formula & symmetry & theory & heat of formation [eV/atom] & experimental value \\
\hline
monoclinic ZnIn2Te4 & P2/m, #10 & r2SCAN+rVV10 & -0.42 & - \\
LiCaNi2Ge2 & Pmn21 & r2SCAN meta-GGA & -0.47 & - \\
tetragonal TlLa4Se3 & I4/mmm, #139 & r2SCAN meta-GGA & -1.83 & - \\
ZnCr2O4 & Fd-3m & r2SCAN meta-GGA & -2.28 & formation enthalpy = -1550 kJ/mol (298 K, thermochemical tables) \\
Rh2Pd3 & R-3m & r2SCAN meta-GGA & 0.03 & - \\
orthorhombic WMoB2 & Amm2, #38 & r2SCAN meta-GGA & -0.45 & - \\
rhombohedral Ge2Te3 & R-3, #148 & HSE06 hybrid DFT & -0.07 & - \\
bcc V & - & r2SCAN+rVV10 & 0.00 & - \\
tetragonal Mn2CoB2 & P4/mbm, #127 & r2SCAN meta-GGA & -0.40 & - \\
CaMg4Au2 & P42/mnm & r2SCAN meta-GGA & -0.52 & - \\
orthorhombic HgZn2Te3 & Imm2, #44 & HSE06 hybrid DFT & -0.50 & - \\
Zn2SnO4 & P4122 & r2SCAN meta-GGA & -1.73 & - \\